PBEsol predicts that rhombohedral Ge9C (R3m) has a cell volume per atom of 21 Å³ per atom.
GW (G0W0 from PBE) gives SnSiC2 (P3m1) (on the lattice of PbSiC2) a calculated minimum direct band gap of 2.246 eV.
SevenNet-0 (machine-learned potential) gives cubic TiCu2Au (F-43m) an elastic modulus C11 of 121.9 GPa, an elastic modulus C12 of 144.8 GPa and an elastic modulus C44 of 24.50 GPa.
PBEsol predicts that Fe3PdPtNi (P4mm) (on the lattice of Fe3CoPtNi) has a near-Fermi-level density of states (DOS, window half-width ≈ 0.2 eV) of 1.049 states/eV per atom, a spin polarization around the Fermi energy of -69.88 % and a largest on-site spin moment of 2.902 μB.
PBE gives trigonal In3Ni2 (P-3m1) (under biaxial strain of +1% in the (0001) plane) an ε_⊥ (normal to the (0001) plane) of -0.602 %.
As measured, CoO (Fm-3m) has a volume of 9.71 Å³/atom (diffraction). PET-OMat-S (machine-learned potential) predicts that rock-salt CoO (Fm-3m) (remark: not the ground state) has a cell volume per atom of 10 Å³ per atom.
PET-OMat-S (machine-learned potential) predicts that MgZnO2 (P3m1) (+2% biaxial strain in the (0001) plane, other dimensions held) (remark: without LO-TO splitting) has a highest-frequency Γ mode without LO–TO splitting of 490 cm⁻¹.
WC gives trigonal InSc2BN4 (P3m1) an average electron effective mass of 0.23 m0.
optB86b-vdW predicts that monoclinic HfSSe (C2/m) ([010], [100] shear strain component = +3.6%) (remark: doubtful: the gap is so narrow that the bands may be inverted) has an average electron effective mass of 0.40 m0.
PBE+D3 predicts that trigonal Te (P3121) (-0.8% biaxial strain in the (0001) plane) has a lowest optical phonon frequency at Γ (imaginary shown as negative) of 77.04 cm⁻¹.
In experiments on SnO2 (P42/mnm), the volume is 11.92 Å³/atom (diffraction). PBEsol predicts that orthorhombic SnO2 (C2221) has a cell volume per atom of 22 Å³ per atom.
PBEsol gives AuCuSn2 (P-3m1) (+3% biaxial strain in the (0001) plane) an a of 4.357 Å, a lattice parameter c of 15.50 Å, a density of 9.731 g/cm3, a mean nearest-neighbour distance of 2.667 Å, a shortest Au–neighbor distance in the first coordination shell of 2.565 Å and an ε_⊥ (normal to the (0001) plane) of -1.770 %.
r2SCAN+D3(BJ) predicts that rhombohedral BiNaS2 (R-3m) (under biaxial strain of +1.6% in the (0001) plane) has a strain energy of 3.573 meV/atom and a ⟨σ_∥⟩ (tension positive) of 1.592 GPa.
PET-MAD-S 1.6 (machine-learned potential) gives orthorhombic PbAgCa2 (Amm2) a ΔH_f of -0.5 eV per atom.
TPSS gives monoclinic ZrHf2GeO8 (P2/m) (under biaxial strain of -0.5% in the (001) plane) a calculated electronic band gap of 2.8 eV.
Experiment gives Cs2O (R-3m) a volume of 33.10 Å³/atom (diffraction). PBE gives rhombohedral Cs2O (R-3m) a cell volume per atom of 39 Å³ per atom.
PBE predicts that WMoN2 (P-3m1) has an a of 2.857 Å, a lattice parameter c of 5.751 Å, a density of 12.57 g/cm3, a mean nearest-neighbour distance of 2.185 Å, a shortest Mo–neighbor distance in the first coordination shell of 2.194 Å and a longest Mo bond length in the first coordination shell of 2.194 Å.
AM05 gives KCo2In9 (P6/mmm) (-1.5% biaxial strain in the (10-10) plane) a near-Fermi-level density of states (DOS, window half-width ≈ 0.4 eV) of 0.328 states/eV per atom.
r2SCAN gives B2 IrAl (Pm-3m) an isotropic Poisson ratio (VRH) of 0.315, a polycrystalline P-wave velocity of 5.375 km/s, a speed of sound (shear waves, polycrystal) of 2.792 km/s and a Debye temperature from elastic constants of 390.8 K.
When Al0.5In0.5N (alloy, wurtzite, P63mc) is measured, the optical gap is 2.56 eV (film, sputtered on sapphire, degenerate n-type 10^20-10^21 cm-3, Burstein-Moss shifted). PBE+D3(BJ) gives InAlN2 (Pmn21) (-1.5% biaxial strain in the (001) plane) a calculated minimum direct band gap of 1.075 eV.
PBEsol gives orthorhombic GaTiSb (Fdd2) (under biaxial strain of +2.4% in the (010) plane) an a of 5.382 Å, a cell parameter along the b axis of 9.110 Å, a lattice parameter c of 9.114 Å, a density of 7.115 g/cm3, a mean nearest-neighbour distance of 2.725 Å and a shortest Ti–neighbor distance in the first coordination shell of 2.712 Å.
PBE gives trigonal AlInAsSb (P3m1) (remark: without LO-TO splitting) a highest-frequency Γ mode without LO–TO splitting of 290 cm⁻¹.
r2SCAN predicts that orthorhombic Ti3HfO8 (Cmmm) has a density of 6.491 g/cm3, a mean nearest-neighbour distance of 2.084 Å, an a of 6.856 Å, a cell parameter along the b axis of 9.730 Å, a lattice parameter c of 3.452 Å and a ⟨d_NN⟩ (Ti site, 8-fold coordination) of 2.094 Å.
optB86b-vdW predicts that RuCoH3 (Cmcm) has a magnetic moment of 0.4 Bohr magnetons per atom.